Simulation summary

DFT (PBEsol) predicts that Sc$_{2}$Se$_{3}$ (P2$_{1}$/m) has a volume per atom of 23.7 Å³ per atom.
MACE-MPA-0 (machine-learned potential) predicts that SbGaSO$_{6}$ (P312) has a volume per atom of 11.1 Å³ per atom.
optPBE-vdW predicts that IrCuZnAl (I$\bar{4}$m2) has a volume per atom of 13.8 Å³ per atom.
SOGGA gives ZrAgGa2 (P4/mmm) a volume per atom of 16.9 Å³ per atom.
DFT (PBEsol) predicts that SrPd$_{2}$In (R$\bar{3}$m) has a volume per atom of 23.3 Å³ per atom.
DFT (r2SCAN) gives HfSi$_{2}$GeO$_{8}$ (Cmm2) a volume per atom of 9.3 Å³ per atom.
hybrid DFT (HSE06) gives Ga$_{4}$CN$_{2}$O (I$\bar{4}$2m) a volume per atom of 11.8 Å³ per atom.
DFT (PBEsol) gives Zr2Sn (I4/mmm) a volume per atom of 21.8 Å³ per atom.
DFT (r2SCAN) predicts that HfZr$_{3}$Pd$_{2}$ (P4mm) has a volume per atom of 19.8 Å³ per atom.
PBEsol+SOC gives In3BN4 (P-43m) a volume per atom of 12.4 Å³ per atom.
r2SCAN+rVV10 predicts that ScSCl (Pmmn) has a volume per atom of 23.0 Å³ per atom.
DFT (r2SCAN) predicts that MgLi$_{2}$SiTe$_{4}$ (I$\bar{4}$2m) (uniaxial strain ∥ [100]: -2%) has a volume per atom of 30.3 Å³ per atom.
PET-MAD-S 1.6 (machine-learned potential) gives HfRh4Zn2Si (P4/mmm) a volume per atom of 14.0 Å³ per atom.
SCAN+rVV10 predicts that IrPb (P63/mmc) has a volume per atom of 20.4 Å³ per atom. Experiment gives IrPb (P63/mmc) a volume of 19.21 Å³/atom (diffraction).
DFT (PBEsol) gives FePd$_{2}$Rh (I$\bar{4}$m2) (at a pressure of 4 GPa) a volume per atom of 13.5 Å³ per atom.
r2SCAN+SOC predicts that Y$_{3}$Au$_{2}$Ga (P4/mmm) has a volume per atom of 22.9 Å³ per atom.